DFT results

tetragonal Fe2Pt3Ni3 (P4mm) (+2% equibiaxial strain in (001)) was studied in DFT (PBEsol), where its magnetization M equals 1.1 μB per atom.
trigonal W3VS5Se3 (P3m1) was studied in DFT (PBEsol), where its magnetization M equals 0.1 μB per atom.
RuPtPdNi (Pmmm) (on the lattice of FePtPdNi) was studied in r2SCAN meta-GGA, where its magnetization M equals 0.7 μB per atom.
monoclinic CuMnTi2F11 (C2/m) was studied in PBE+U, where its magnetization M equals 0.3 μB per atom.
Within revPBE, hexagonal YTaFe4 (P-6m2) (ferromagnetic) is found to have a magnetization M of 1.0 μB per atom.
Within PBE+U, Li3Mn2CoO6 (P1) is found to have a magnetization M of 0.0 μB per atom.
Within SCAN, tetragonal CoAg (P4/mmm) is found to have a magnetization M of 0.9 μB per atom.
Within DFT (PBEsol), orthorhombic Mn3Ni2AgP3 (Amm2) is found to have a magnetization M of 0.7 μB per atom.
Within BLYP, monoclinic TiFeTe4 (P2/m) (remark: not the ground state) is found to have a magnetization M of 0.1 μB per atom.
tetragonal EuZn2Ge2 (P4/nmm) (+3% equibiaxial strain in (110)) was studied in DFT (PBEsol), where its magnetization M equals 1.4 μB per atom. In the lab, unstrained EuZn2Ge2 (I4/mmm) shows a saturation moment per atom of 1.32 μB (powder, in a saturating field, 2 K, magnetization at 5.5 T).
Within DFT (PBEsol), hexagonal RhCo (P-6m2) (-2.4% equibiaxial strain in (10-10)) is found to have a magnetization M of 1.1 μB per atom.
monoclinic CoFe (C2/m) was studied in DFT (PBE) (remark: doubtful), where its magnetization M equals 1.1 μB per atom. As measured, CoFe (CuZn type, Pm-3m) has a saturation moment per atom of 2.35 μB (0 K, ordered state).
orthorhombic Mn2SeTe (C222) (uniaxial strain ε = +2% along [001]) was studied in DFT (PBEsol), where its magnetization M equals 0.0 μB per atom.
YScTi2O6 (P-3m1) was studied in DFT (PBEsol), where its magnetization M equals 0.1 μB per atom.
orthorhombic V2TiMoO8 (Cmmm) was studied in DFT (PBE), where its magnetization M equals 0.3 μB per atom.
Within PBE+U, cubic MgEu4Pt (F-43m) is found to have a magnetization M of 4.9 μB per atom.
Within DFT-LDA, full-Heusler MnNi2Ge (under 5 GPa pressure) is found to have a magnetization M of 0.9 μB per atom.
Within HSE06 hybrid DFT, hexagonal Cs2TiPCl (P-6m2) is found to have a magnetization M of 0.4 μB per atom.
Within DFT (PBEsol), orthorhombic Fe2CoPd2Ni (Amm2) (uniaxial strain ε = -1.5% along [010]) is found to have a magnetization M of 1.5 μB per atom.
FeCo3 (P4/mmm) (+2% biaxial strain in the (100) plane) was studied in r2SCAN meta-GGA, where its magnetization M equals 2.1 μB per atom.
Within DFT (PBEsol), stannite-type Cu2FeGeSe4 (same cell size and shape as Cu2FeSnSe4) is found to have a magnetization M of 0.0 μB per atom.
Within revPBE, tetragonal Co4AgCu3 (I4/mmm) (uniaxial strain ε = +1.6% along [001]) is found to have a magnetization M of 0.9 μB per atom.
cubic Mn4Hg3Pd (Im-3m) was studied in r2SCAN meta-GGA, where its magnetization M equals 0.0 μB per atom.
monoclinic AlCo (C2/m) was studied in DFT (PBE), where its magnetization M equals 0.2 μB per atom.
Within DFT (PBEsol), TiFeO3 (R3c) (+0.75% biaxial strain in the (0001) plane) is found to have a magnetization M of 0.8 μB per atom.
Within DFT (PBE), VO2 (Fm-3m) (at 3 GPa) is found to have a magnetization M of 0.3 μB per atom.
IrMn (P4/mmm) (+1.5% uniaxial strain along [110]) was studied in LAK (remark: doubtful), where its magnetization M equals 1.5 μB per atom.
Within PBE+U, monoclinic MnFe3P4O16 (Pm) is found to have a magnetization M of 0.0 μB per atom.
CoCu (Imma) was studied in WC, where its magnetization M equals 0.8 μB per atom.
Within PW91, trigonal MgCu3O4 (P3m1) (remark: doubtful) is found to have a magnetization M of 0.0 μB per atom.
orthorhombic GdOsB4 (Pbam) was studied in PBE+U, where its magnetization M equals 1.2 μB per atom.
Within r2SCAN meta-GGA, cubic LiFeO2 (Fd-3m) is found to have a magnetization M of 1.2 μB per atom.